SCC-DFTB (tight binding) run on Si (space group Ia-3) finished: average volume per atom = 18.5 A^3/atom; vs lab value: volume = 18.26 Å³/atom (diffraction)
PBEsol run on BaN2Zr (space group No. 129), at 16 GPa (remark: without LO-TO splitting) finished: highest phonon wavenumber at q = 0 (without LO–TO splitting) = 772 cm-1
HSE06 run on BiLuO8V2 (space group No. 82) finished: single-crystal elastic constant C33 = 202.5 GPa, single-crystal elastic constant C44 = 53.50 GPa, Poisson's ratio from the Hill-averaged bulk and shear moduli = 0.326, polycrystalline longitudinal elastic wave velocity vl = 5.684 km s⁻¹, polycrystalline shear wave velocity = 2.887 km s⁻¹, Debye temperature from elastic constants = 420.6 K
HSE03+SOC run on Ca4RuIrRh2N4 (space group Fmmm) finished: theoretical bandgap = 0.00 eV
rev-vdW-DF2 run on SbSeBr (space group P63mc) finished: theoretical min. direct gap = 0.911 eV
PBEsol+SOC run on WNbCSn (space group P-3m1) finished: N(E) within ~0.2 eV of EF = 0.570 states/eV per atom
MACE-MPA-0 (machine-learned potential) run on Cd5Se3Te2 (space group No. 160), +0.75% uniaxial strain along [0001] finished: strain-induced change in total energy = 0.291 meV per atom, uniaxial stress (+ tensile, − compressive) = 0.381 GPa
PBEsol run on WFe3Si2 (space group P4/mmm) finished: frequency of the lowest Γ-point optical mode (negative values denote imaginary frequencies) = 126.9 cm-1
r2SCANh run on MgCaO2 (space group Pmmn) finished: theoretical bandgap = 5.90 eV
r²SCAN run on LaTe4Tl2Y (space group No. 10) finished: theoretical bandgap = 1.07 eV
PBEsol+DMFT run on A15 AuV3 finished: largest local d moment surviving at long times in the paramagnet = 0.532 μB, maximum short-time (τ = 0) d-shell moment = 1.994 μB, quasiparticle mass enhancement 1/Z = 1.516
PBEsol run on Ca2H4Pt (space group No. 139) finished: formation energy from the elements = -0.66 eV atom⁻¹
r²SCAN run on Pb2S5SeZn4 (space group No. 160), on the lattice of Hg2Zn4S5Se (remark: without LO-TO splitting) finished: highest phonon wavenumber at q = 0 (without LO–TO splitting) = 384 cm-1
MACE-MPA-0 (machine-learned potential) run on Cu5Ti (space group No. 65) finished: average volume per atom = 12.9 A^3/atom
PBEsol run on Ag2BInS4 (space group No. 82), +1% biaxial strain in the (001) plane (remark: doubtful) finished: low-frequency dielectric constant = 11.2
r²SCAN run on GaSb3Zr2 (space group No. 115) finished: frequency of the lowest Γ-point optical mode (negative values denote imaginary frequencies) = 83.56 cm-1
PET-MAD-S 1.6 (machine-learned potential) run on MoNZr2 (space group No. 71) (remark: without LO-TO splitting) finished: highest phonon wavenumber at q = 0 (without LO–TO splitting) = 688 cm-1
HLE16 run on F6K2Pd (space group No. 164) finished: orientationally averaged electronic relative permittivity εr,∞ = 2.285, orientationally averaged refractive index in the long-wavelength limit = 1.512, optical anisotropy Δn (ne − no) = -0.058
EAM (force field) run on AlCu (space group P6/mmm), -1.2% uniaxial strain along [1-100] finished: frequency of the lowest Γ-point optical mode (negative values denote imaginary frequencies) = 102.9 cm-1
LDA run on O4SiTi (space group No. 216) finished: electron band mass = 3.27 m₀
HSE06 run on CuInSc (space group No. 194) finished: average volume per atom = 19.1 A^3/atom
MS-B86bl run on Hg2SSe3Zn2 (space group No. 5) (remark: doubtful: it includes the strain energy of another functional's geometry) finished: enthalpy of mixing ΔH_mix from the I-42d end members HgZnS2 and HgZnSe2 = 3.312 meV per atom
PBEsol run on HgMgS2 (space group No. 166) finished: single-crystal elastic constant C44 = -0.59 GPa
HSE06 run on AuHfPd4 (space group No. 216) (remark: without LO-TO splitting) finished: highest phonon wavenumber at q = 0 (without LO–TO splitting) = 344 cm-1